Calculated properties

With LDA, we obtain for InAlAsBi (R3m) a B0 of 52 GPa.
Calculations on anti-CdCl2-type Cs2O (R-3m) (-2.4% biaxial strain in the (0001) plane) with PBE (remark: doubtful) yield a hole effective mass mh* harmonically averaged over directions of 2.754 m₀.
With PBE, we obtain for calcium titanate (I4/mcm) (with the lattice vectors of SrTiO3) a maximum zone-centre phonon frequency ω_max of the modelled cell of 741.6 cm-1.
Calculations on KMnInF6 (Imma) with PBE+U yield a ΔEf of -2.94 eV/atom.
With PBE, we obtain for Sr2HfRuO6 (I4/m) an average DOS within approximately ±0.2 eV of the Fermi level of 0.281 states/eV per atom, a spin polarization near EF of -98.67 % and a maximum spin magnetic moment on a single atom of 1.401 μ_B.
Calculations on MgZnSe2 (P63mc) with HSE06@PBE yield a computed VBM–CBM gap of 2.48 eV.
With r2SCAN, we obtain for Na2TaNbO6 (R3) (under biaxial strain of +2% in the (0001) plane) a computed VBM–CBM gap of 3.10 eV.
With PBEsol, we obtain for Co3PtGeSi3 (Pm) a mass density of 8.726 g/cm3, an avg. NN distance rNN of 2.292 Å, an a-axis length of 5.247 Å, a length of lattice vector b of 3.219 Å, a lattice parameter c of 5.957 Å and a conventional unit cell angle β of 90.33 degrees.
With HSEsol, we obtain for Sn3SSe5 (P3m1) a computed VBM–CBM gap of 1.05 eV. Experiment gives Sn3SSe5 (alloy, P-3m1) an optical gap of 1.41 eV (300 K, piezoreflectance).
With HSE06@PBE, we obtain for Ga2PAs (P3m1) a computed VBM–CBM gap of 1.62 eV. Experiment gives Ga2PAs (alloy, F-43m) a band gap of 2.0 eV (300 K).
With PBE, we obtain for bismuth vanadate (P-4m2) (under an applied pressure of 10 GPa) a cell volume per atom of 11.3 Å³ per atom. Measurements on BiVO4 (Pbcn) at ambient pressure find a volume of 13.46 Å³/atom (diffraction).
With PBEsol, we obtain for Nb2MnB2 (P4/mbm) (FM) a ΔEf of -0.70 eV/atom.
Calculations on hafnium germanate (P-4m2) (under an applied pressure of 20 GPa) with SCAN yield a computed Eg^dir of 2.188 eV.
With PBE0@PBE, we obtain for Ga3AlP4 (Amm2) (under biaxial strain of -0.75% in the (001) plane) a computed Eg^dir of 2.942 eV.
With r2SCAN, we obtain for ZnAl6SiN8 (Pm) (under biaxial strain of -1.5% in the (010) plane) a computed VBM–CBM gap of 4.01 eV.
Calculations on LuBi2O4Cl (P4/mmm) with PBEsol yield a cell volume per atom of 16.0 Å³ per atom. When LuBi2O4Cl (P4/mmm) is measured, the volume is 16.18 Å³/atom (diffraction).